Calculated properties

r2SCAN+rVV10 gives CuMg2InSe4 (No. 8) a volume of 25.1 Å³ per atom.
HSE predicts that Cu2ZnSiTeSe3 (No. 1) has a volume of 22.8 Å³ per atom.
HSE predicts that La3Sc5O12 (Ia-3d) has a volume of 14.2 Å³ per atom.
r²SCAN predicts that MAX-phase V2GaC has a volume of 11.8 Å³ per atom.
r²SCAN gives SrZnPF (No. 129) a volume of 18.1 Å³ per atom. Experiment gives it a volume of 18.31 Å³/atom (diffraction).
r²SCAN gives Co2Be3 (No. 63) a volume of 8.7 Å³ per atom.
r²SCAN predicts that Pt3Cu4Zn (No. 47) has a volume of 13.2 Å³ per atom.
r²SCAN predicts that Zr10In3Sb3 (P-62m) has a volume of 22.7 Å³ per atom.
HSE predicts that ZnBeS2 (No. 122) has a volume of 16.9 Å³ per atom.
r²SCAN predicts that Ca3CrS5 (P63/mcm) has a volume of 19.6 Å³ per atom.
r2SCAN+rVV10 predicts that AgHg2GaTe4 (No. 121) has a volume of 32.4 Å³ per atom.
r²SCAN gives CsRb2Au7 (No. 38) a volume of 27.9 Å³ per atom.